First-principles data

Compound; Symmetry; System; observed; Functional; Remark; Result
ZrSnSe4(001) slab; P2/m; -; -; DFT (r2SCAN); -; surface energy 0.04 J/m²
ordered In0.5Al0.5Sb; P-4m2; -; -; AMSET without the carriers' screening of phonons (r2SCAN's bands fitted to HSE06's, with spin-orbit coupling); -; "Seebeck coefficient with 10¹⁹ electrons per cm³ at 600 K by AMSET -251 μV/K; rate at which polar phonons scatter electrons in the pure crystal at 600 K 16.9 per ps; share of polar phonons in the pure crystal's scattering of electrons at 600 K 77 %; conductivity with 10¹⁹ electrons per cm³ at 600 K by AMSET 465 S/cm"
zinc telluride; F-43m; -; highest zone-centre phonon = 177 cm⁻¹ (zinc blende, single crystal, 300 K, off-resonance Raman); r2SCAN+rVV10; without LO-TO splitting; highest zone-center phonon frequency 181 cm⁻¹
YMoN2(111) slab; Pnma; -; -; DFT (r2SCAN); -; work function 3.44 eV
γ-molybdenum monocarbide(11-20) slab; -; -; MoC (phase not stated): work function = 3.8 eV; DFT (r2SCAN); -; work function 4.22 eV
SnO(SO4); C2/c; -; -; r2SCAN+rVV10; -; "density 4.23 g/cm³; energy above competing phases 30 meV/atom; cohesive energy 4.50 eV/atom"
SrBi2O6; P-31m; -; -; the Bethe-Salpeter equation for an X-ray absorption spectrum (on r2SCAN's bands); -; cross-section at the first peak of the O K edge by the Bethe-Salpeter equation 2.51 Mb
Ti3VC4; Cmmm; -; -; DFT (r2SCAN); -; "spread of the superconducting gap over the Fermi surface in r2SCAN, with any correction for spin-orbit coupling 88 %; London penetration depth without defects in r2SCAN, with any correction for spin-orbit coupling 52 nm; coherence length without defects in r2SCAN, with any correction for spin-orbit coupling 178 nm; product of λ and the phonons' mean square energy in r2SCAN, with any correction for spin-orbit coupling 1190 meV²; logarithmic mean energy of the phonons that couple in r2SCAN, with any correction for spin-orbit coupling 37.2 meV; thermodynamic critical field at 0 K 28 mT"
Zr4Os2In5; P2/m; -; -; DFT (r2SCAN); -; "density 9.30 g/cm³; energy above competing phases 36 meV/atom; cohesive energy 5.06 eV/atom; states at Fermi level 0.54 per eV per atom"
Hf2TiN(0001) slab; P63/mmc; -; -; DFT (r2SCAN); -; surface energy 2.20 J/m²
SnO(SeO4); C2/c; -; -; r2SCAN+rVV10; -; net magnetic moment 0.00 μB per atom
Mg2ZnTe3(100) slab; Cmc21; -; -; DFT (r2SCAN); -; surface energy 0.30 J/m²
actinium oxybromide; P4/nmm; -; -; DFT (r2SCAN); -; lattice thermal conductivity in r2SCAN with dispersion forces at 300 K in the best direction 6.66 W/(m K)
TaRhGa; Pnma; spin-orbit: if heavy; -; the Boltzmann equation for a metal (r2SCAN, scaled by Ziman's formula, with PBEsol's spin-orbit correction); -; phonon-limited resistivity at 77 K by Ziman's formula in r2SCAN, with any correction for spin-orbit coupling 21.21 μΩ cm
V2C; P-3m1; -; -; phonons alone in r2SCAN, at 300 K; -; "mean free path of electrons at 300 K in r2SCAN, with any correction for spin-orbit coupling 10.6 nm; phonon-limited resistivity at 300 K 24.14 μΩ cm"
In3S2; R-3m; -; -; r2SCAN+rVV10; -; net magnetic moment 0.00 μB per atom
lithium nickel borate; P-6; -; -; r2SCAN+U; -; "density 3.71 g/cm³; energy above competing phases 35 meV/atom"
MoPt3; Pmmn; -; -; r2SCAN, from the Fermi surface; -; mean plasma frequency 3.90 eV
ordered Mg0.5Zn0.5S; Pna21; -; -; an optimally tuned hybrid (PBE-based, with a spin-orbit correction); -; calculated excess of the least direct gap over the band gap, by the optimally tuned hybrid 0.00 eV
CaAuIn; Pnma; -; -; the Boltzmann equation for a metal (on r2SCAN's electron-phonon coupling, with PBEsol's spin-orbit correction); -; "mean free path of electrons at 300 K 7.85 nm; phonon-limited resistivity at 300 K in r2SCAN, with any correction for spin-orbit coupling 32.28 μΩ cm; resistivity at 300 K of a square wire 8 nm wide in r2SCAN, with any correction for spin-orbit coupling 39.6 μΩ cm; Drude lifetime of the electrons at 300 K in r2SCAN, with any correction for spin-orbit coupling 12.3 fs; ratio of the highest to the lowest resistivity by direction in r2SCAN, with any correction for spin-orbit coupling 2.03; phonon-limited resistivity at 300 K along the best direction in r2SCAN, with any correction for spin-orbit coupling 23.85 μΩ cm"
NaAlS2; I-42d; -; -; hybrid DFT (HSE06); -; "complexity factor of the holes in HSE06 1.2; hole mass in HSE06, in the lightest direction 0.92 mₑ; hole mass in HSE06, in the heaviest direction 1.78 mₑ; least vertical distance from the holes' band to the next, near its edge, in HSE06 0.10 eV; assured complexity factor of the holes in HSE06 1.0; assured density-of-states mass of the holes in HSE06 1.05 mₑ"
Fe4(PO4)3; Cc; -; -; r2SCAN+U; -; calculated band gap 0.79 eV
Bi2MnPdO6; C2/c; -; -; r2SCAN+U; without scattering by spins; "lattice thermal conductivity along a at 300 K by the Boltzmann equation in r2SCAN+U 2.76 W/(m K); lattice thermal conductivity along b at 300 K by the Boltzmann equation in r2SCAN+U 2.49 W/(m K); lattice thermal conductivity along c at 300 K by the Boltzmann equation in r2SCAN+U 2.93 W/(m K); lattice thermal conductivity in its best direction at 300 K by the Boltzmann equation in r2SCAN+U 2.93 W/(m K); mean lattice thermal conductivity with one isotope of each element at 300 K by the Boltzmann equation in r2SCAN+U 2.73 W/(m K)"
Ga2GeO4; Ama2; -; -; DFT (r2SCAN); -; bulk modulus 52 GPa
alpha-aluminum arsenate; -; -; -; G0W0 with spin-orbit coupling; -; calculated band gap 8.01 eV
CuMg2InS4; I-42m; -; -; DFT (r2SCAN); -; "density 3.35 g/cm³; energy above competing phases 30 meV/atom"
scandium oxysulfide; P63/mmc; -; -; r2SCAN with independent particles and HSE06's gap; -; "Abbe number 19.5; spread of the onset of absorption between polarisations 0.48 eV; electronic permittivity by independent particles 5.55; limiting solar efficiency of a film 500 nm thick 0.2 %; absorption coefficient at 589 nm 0.00 per μm"
AuCu3-type ScIn3; Pm-3m; -; -; anisotropic Eliashberg theory in r2SCAN; -; superconducting temperature by anisotropic Eliashberg theory in r2SCAN 1.2 K
Sr3RhN3; P63/m; -; -; DFT (r2SCAN); -; formation energy -0.61 eV per atom
Y4HfN5; C2/m; -; -; DFT (r2SCAN); -; volume 13.9 Å³ per atom
diphosphorus trisulfide; Pnma; -; -; HSE06+D3; -; net magnetic moment 0.00 μB per atom
Hf5Sb3N; P63/mcm; -; -; DFT (r2SCAN); -; "shear modulus 60 GPa; Young's modulus 157 GPa"